MACE-MPA-0 (machine-learned potential) gives GaSc2InN4 (space group P2/m) an energy of formation of -0.88 eV/atom.

DFT (PBEsol) gives Si3ZrO8 (space group P-42m) a volume of 9.7 Å³/atom.

PET-OMat-S (machine-learned potential) gives MgScAl6 (space group P4/mmm) a lowest optical phonon at the zone centre (negative if imaginary) of 145.1 cm⁻¹.

SevenNet-0 (machine-learned potential) predicts that ScCr4C4 (space group I4/m) has a lowest optical phonon at the zone centre (negative if imaginary) of 146.4 cm⁻¹.

r2SCAN meta-GGA gives CaNi3Si2 (space group P6/mmm) an energy of formation of -0.59 eV/atom.

PBEsol+DMFT predicts that Mn7LiCu4 (space group Pmm2) has a calculated band gap of 0.00 eV.

DFT (PBEsol) gives Ba2PtCoSb2 (space group P-6m2) a bulk modulus of 59 GPa.

DFT (PBEsol) gives K2Pd2CoS4 (space group Fmmm) (ferromagnetic (010) planes stacked antiferromagnetically) a largest spin moment on one atom of 0.919 μB and an energy relative to the ferromagnetic start of 9.03 meV per Co atom.

PBEsol+D3(BJ) predicts that Pb3Be3S2Se4 (space group Cm) has a volume of 23.0 Å³/atom.

DFT (PBEsol) gives VRu2Ga (space group P4_2/mmc) (remark: doubtful) a density of states within about 0.4 eV of the Fermi level of 0.481 states/eV per atom.

HLE17 gives AlWTiHf2N5 (space group Imm2) (-1% strain applied along the [010] axis) a density of states within about 0.2 eV of the Fermi level of 0.442 states/eV per atom.

DFT (PBEsol) predicts that C6H11I3N2O (space group P2_1/c) has a volume of 14.1 Å³/atom. As measured, C6H11I3N2O (P21/c) has a volume of 13.64 Å³/atom (150 K, diffraction).

r2SCAN meta-GGA gives Mn4N (space group Pm-3m) (biaxially strained by +1.5% in the (110) plane) a net moment of 2.83 μB/atom. Experimentally, unstrained Mn4N (Pm-3m) has a saturation moment per atom of 0.234 μB (4.2 K, ferromagnetic component, neutron diffraction).

DFT (PBEsol) gives CrGa (space group I4_1/amd) (remark: not the ground state) a density of states within about 0.2 eV of the Fermi level of 1.277 states/eV per atom, a spin polarisation near the Fermi level of 43.40 % and a largest spin moment on one atom of 1.986 μB.

SevenNet-l3i5 (machine-learned potential) gives CrCo2CuN (space group P4/mmm) a volume of 10.5 Å³/atom.

DFT (PBEsol) gives Pt2Ga2Sn (space group P-3m1) an energy of formation of -0.47 eV/atom.